Task: estimate the r2SCAN meta-GGA result for HP3-SiS2 (under biaxial strain of +0.8% in the (110) plane).
Answer: lattice strain Δd/d_0 of the (110) planes -0.683 %

Task: estimate the r2SCAN meta-GGA result for Sc2Se2Te [Immm] (under biaxial strain of +0.5% in the (100) plane).
Answer: lattice parameter a 3.975 Å, b-axis lattice constant 5.403 Å, lattice parameter c 12.73 Å, theoretical density 4.561 g/cc, average nearest-neighbor distance 2.741 Å and smallest first-neighbour distance of selenium 2.697 Å

Q: What does r2SCAN meta-GGA give for ScAlN2 [C2/m] (+1% uniaxial strain along [100])?
A: The lattice parameter a is 10.17 Å, the b-axis lattice constant is 3.031 Å, the lattice parameter c is 5.281 Å, the theoretical density is 4.140 g/cc, the average nearest-neighbor distance is 2.099 Å and the smallest first-neighbour distance of scandium is 2.134 Å.

Q: What does SOGGA give for Al2TeSe4 [I4/m] (-3% uniaxial strain along [110], other dimensions held)?
A: The total energy per atom referenced to zero strain is 4.031 meV per atom and the applied uniaxial stress (σ > 0 for tension) is -1.812 GPa.

Q: What does vdW-DF-C09 give for hcp Ir [P6_3/mmc] (remark: doubtful: it includes the strain energy of another functional's geometry)?
A: The energy relative to fcc is 76.21 meV per atom.

Task: estimate the HSE06 hybrid DFT result for GaOsNbSr [F-43m] (remark: without LO-TO splitting).
Answer: maximum zone-center phonon frequency (no LO-TO splitting) 219 cm^-1

Q: What does DFT-LDA give for Mn3Al2Hf [P4/mmm]?
A: The density of states within about 0.2 eV of the Fermi energy is 1.292 states/eV per atom, the spin polarization around the Fermi energy is -49.73 % and the maximum local spin moment is 2.128 μ_B.

Q: What does HSE06 hybrid DFT give for ordered Sn0.125Ge0.875 [I-42m] (remark: doubtful)?
A: The calculated smallest direct gap is 0.326 eV.
In experiments on Sn0.125Ge0.875 (alloy, Fd-3m), the band gap is 0.49 eV (film, 4 K, photoluminescence peak).

Q: What does MS0 give for NbF4 [I4/mmm]?
A: The density of states within about 0.4 eV of the Fermi energy is 0.337 states/eV per atom.

Task: estimate the MS0 result for RhNiF6 [R-3] (+2.4% biaxial (0001) strain at constant perpendicular cell length).
Answer: net magnetization 0.4 μB/atom

Task: estimate the PET-MAD-S 1.6 (machine-learned potential) result for Al5ScN6 [P3m1].
Answer: polycrystalline shear modulus in the Voigt-Reuss-Hill approximation 89.64 GPa, E_VRH 231.3 GPa, elastic tensor component C11 340.1 GPa, elastic tensor component C12 114.1 GPa, elastic tensor component C13 104.8 GPa and elastic tensor component C33 325.8 GPa

Q: What does HISS+SOC give for PtNi3Ge2Si2 [Amm2]?
A: The calculated bandgap is 0.0 eV.

Task: estimate the PET-OMAD-S+D3(BJ) (machine-learned potential) result for InTe [R-3m] (under biaxial strain of -0.8% in the (0001) plane).
Answer: total energy per atom referenced to zero strain 0.857 meV per atom and average in-plane stress (tensile positive) -0.522 GPa

Task: estimate the MACE-MPA-0 (machine-learned potential) result for Co4NiTa [F-43m].
Answer: lowest optical-branch frequency at the BZ center (negative for an imaginary mode) 83.75 cm^-1

Task: estimate the GGA-PBEsol result for Na2RbCsSe2 [P4mm].
Answer: bulk modulus B 20 GPa

Task: estimate the PET-MAD-S 1.6+D3(BJ) (machine-learned potential) result for cyclohexaselenium (Se) (P = 6 GPa).
Answer: V/N 22 Å³ per atom
In experiments on Se (R-3) at ambient pressure, the volume is 27.51 Å³/atom (diffraction).